| compound | symmetry | method | remark | result | measured |
|---|---|---|---|---|---|
| Sr3Fe2O8 | No. 166 | DFT (r2SCAN) | - | largest atomic moment 2.07 μB; magnetisation 0.00 T; lead of parallel spins over the best other order -7 meV per magnetic atom | - |
| La2FeAs4 | No. 42 | DFT (r2SCAN) | - | largest atomic moment 2.86 μB; magnetisation 0.00 T; size of the spin polarisation at Fermi level 0.0 %; lead of parallel spins over the best other order -314 meV per magnetic atom | - |
| Li3Mg2OsO6 | C2/m | DFT (r2SCAN) | - | largest atomic moment 1.41 μB; magnetisation 0.00 T; lead of parallel spins over the best other order -19 meV per magnetic atom | - |
| NiIrO4 | No. 65 | r2SCAN+U | - | largest atomic moment 1.60 μB; magnetisation 0.00 T; size of the spin polarisation at Fermi level 0.0 %; lead of parallel spins over the best other order -11 meV per magnetic atom | - |
| RaCrO3 | No. 194 | r2SCAN+U | - | largest atomic moment 1.75 μB; magnetisation 0.32 T; size of the spin polarisation at Fermi level 100 %; lead of parallel spins over the best other order 7 meV per magnetic atom | - |
| Sr2CoWO6 | No. 12 | r2SCAN+U | - | largest atomic moment 2.62 μB; magnetisation 0.00 T; lead of parallel spins over the best other order -9 meV per magnetic atom | Sr2CoWO6 (P21/c): ordered moment = 2.35 μB (powder, for Co, 4 K, neutron diffraction) |
| LiMnNiGe | F-43m | DFT (r2SCAN) | - | largest atomic moment 3.80 μB; magnetisation 0.97 T; size of the spin polarisation at Fermi level 37 %; lead of parallel spins over the best other order 60.6 meV per magnetic atom | - |
| α-NaVO2 | - | DFT-PBE | - | largest atomic moment 1.34 μB; magnetisation 0.00 T; size of the spin polarisation at Fermi level 0.0 %; lead of parallel spins over the best other order -66 meV per magnetic atom | NaVO2 (C2/m): ordered moment = 0.98 μB (powder, for V) |
| NiScTaO5 | No. 36 | DFT-PBE | - | largest atomic moment 1.53 μB; magnetisation 0.00 T; lead of parallel spins over the best other order -7 meV per magnetic atom | - |
| YMn8Ga4 | I-4m2 | DFT (r2SCAN) | the magnetic order is undecided | largest atomic moment 3.60 μB; magnetisation 0.00 T; size of the spin polarisation at Fermi level 0.0 %; lead of parallel spins over the best other order -164 meV per magnetic atom | - |
| SnMoF5 | No. 15 | r2SCAN+U | - | largest atomic moment 1.75 μB; magnetisation 0.00 T; lead of parallel spins over the best other order -4 meV per magnetic atom | - |
| SrFe2O5 | No. 55 | DFT (r2SCAN) | - | largest atomic moment 2.97 μB; magnetisation 0.00 T; lead of parallel spins over the best other order -103 meV per magnetic atom | - |
| GdYAl2O6 | No. 11 | DFT (r2SCAN) | - | largest atomic moment 6.86 μB; magnetisation 0.00 T; lead of parallel spins over the best other order -1 meV per magnetic atom | - |
| Rb3Fe4F13 | No. 139 | DFT (r2SCAN) | - | largest atomic moment 3.62 μB; magnetisation 0.00 T; size of the spin polarisation at Fermi level 0.0 % | - |
| Cr3RhS6 | No. 2 | DFT-PBE | - | largest atomic moment 2.53 μB; magnetisation 0.00 T; lead of parallel spins over the best other order -20 meV per magnetic atom | - |
| UMn6Sn6 | No. 191 | r2SCAN+rVV10 | - | largest atomic moment 3.68 μB; magnetisation 0.81 T; size of the spin polarisation at Fermi level 43 %; lead of parallel spins over the best other order -62 meV per magnetic atom | - |